trigonal TiV₈Mo₃ (space group P3m1), substitutional W impurity at the Mo site (next to 3 Mo, 1 Ti and 12 V), substituted fraction x = 1/9 / DFT-r2SCAN / substitution energy -0.1 eV
tetragonal Pd₂CuAl₄ (space group P4/mmm), substitutional Sn impurity at the Al site, substituted fraction x = 1/16 / DFT-PBEsol / substitution energy 0.8 eV
hexagonal AgAlO₂(101̄0) surface (space group P6₃/mmc), film thickness 10.0 Å / SG4 / ionization energy 5.1 eV
hexagonal BaRh₆Si₄ (space group P6̄m2) / DFT-HSE06 / bulk modulus 194 GPa
rhombohedral GeAs₂Te₄ (space group R3̄m), substitutional Sc impurity at the Te site (3-fold site), substituted fraction x = 1/16 / SOGGA (remark: doubtful: it includes the strain energy of another functional's geometry) / substitution energy -1.0 eV
tetragonal In₂GaAlN₄ (space group P4̄2m), neutral vacancy on the Ga sublattice, supercell of 32 atoms / SOGGA / net spin moment of the cell 3.001 μB / largest spin moment on one atom 0.393 μB
rhombohedral Y₂Hf₃Zn₂ (space group R3m), substitutional Cd impurity at the Zn site (next to 4 Hf, 4 Y and 3 Zn), substituted fraction x = 1/8 / optB88-vdW / density of states within about 0.4 eV of the Fermi level 0.740 states/eV per atom
tetragonal SrAgBi(001) surface (space group P4/nmm), film thickness 15.0 Å / DFT-r2SCAN / work function 2.4 eV
TiTaCo2Al4 (space group P4mm) / DFT-PBEsol / density of states within about 0.4 eV of the Fermi level 0.703 states/eV per atom
MoCr7 (space group R-3m), V substituting for Cr (site 3 of 3), 1 in 28 / r²SCAN+rVV10 (remark: doubtful: it includes the strain energy of another functional's geometry) / substitution energy -0.7 eV
FeSi (space group Pm-3m), (110) surface, 17.4 Å film / r²SCAN+rVV10 / calculated band gap 0.0 eV; vs experiment: bulk FeSi (P213): band gap 0.04 eV (approximate, correlated semiconductor, low-temperature gap)
monoclinic RuRh₂Co₂Al₅(010) surface (space group Cm), film thickness 4.1 Å / GAM / calculated band gap 0.0 eV
monoclinic Fe₂AsPSe₂ (space group P2₁) / DFT-r2SCAN / formation energy -0.2 eV/atom
Nb2Sn3 (space group Cmce), (001) surface, 14.2 Å film / DFT-PBEsol / density of states within about 0.2 eV of the Fermi level 0.650 states/eV per atom
triclinic Fe₈NiGa₃ (space group P1), closely spaced dopants / DFT-PBEsol (remark: doubtful: the cells may differ in a second way, such as a distortion that only some of them made, so their differences needn't come from the stated change) / interaction energy of the pair (negative for attraction) 0.007 eV
Sr6AlGaO2 (space group Fm-3m) / DFT-HSE06 / calculated band gap 0.0 eV
trigonal ScAl₅N₆(101̄0) surface (space group P31m), film thickness 4.8 Å / HLE16 / electron affinity 3.4 eV
rock-salt PbSe, substitutional Ni impurity at the Pb site, substituted fraction x = 1/16 / DFT-r2SCAN / substitution energy 1.8 eV
orthorhombic NbFeGe (space group Pnma) / r²SCAN+rVV10 / formation energy -0.2 eV/atom
monoclinic SnTiNb₂S₈ (space group C2) / r²SCAN+D3(BJ) / lattice constant a 11.48 Å / lattice constant b 7.112 Å / lattice constant c 6.076 Å
cubic La₃Cu₃Bi₄ (space group I4̄3d) / DFT-r2SCAN / lattice constant a 10.08 Å; vs experiment: a = 9.97 Å
orthorhombic VFePt₂ (space group Pmmn) / DFT-PBEsol (remark: doubtful) / formation energy -0.5 eV/atom
hexagonal VCo₃Ni₃ (space group P6₃/m) / DFT-PBEsol / formation energy -0.1 eV/atom
CoCNO2H5Cl2 (space group C2/c), neutral Cl vacancy, 48-atom cell / DFT-HSE06 (remark: doubtful) / calculated widest gap near the Fermi level 1.561 eV
Ba₂MgF₆, film, in (100) orientation,, ≈8-Å-thick layer, indices in the ordered crystal's lattice basis / N12 / electron affinity 1.5 eV
monoclinic Ta₄Se₇S (space group Cm) / rVV10 / formation energy -0.8 eV/atom
triclinic SrGe₂O₅ (space group P1̄), substitutional Al impurity at the Ge site (site 1 of 3), substituted fraction x = 1/8 / r²SCAN50 / calculated widest gap near the Fermi level 4.435 eV / calculated gap between filled and empty levels 1.943 eV / net spin moment of the cell 1 μB / largest spin moment on one atom 0.416 μB
RbTiSe₂, film, in (001) orientation,, thickness t ≈ 8 Å (ordered-cell indices), S substitution at the outermost Se sites / DFT (LDA) / ionization energy 3.8 eV
rhombohedral CaMgSbI (space group R3̄m), 2D slab, 1 ML / PBEsol+D3 (remark: doubtful: it includes the strain energy of another functional's geometry) / formation energy -1.2 eV/atom
hexagonal NbCu₂ (space group P6/mmm), substitutional Hf impurity at the Nb site, substituted fraction x = 1/12 / PET-MAD-S 1.6 (machine-learned potential) / substitution energy -0.4 eV
tetragonal PdNi₂S₄ (space group I4₁/amd), substitutional Co impurity at the Ni site, substituted fraction x = 1/8 / AM05 / density of states within about 0.4 eV of the Fermi level 0.509 states/eV per atom
rhombohedral SrBi₂Al₂O₇ (space group R32), substitutional Si impurity at the Al site, substituted fraction x = 1/8 / DFT-PBEsol / substitution energy 0.8 eV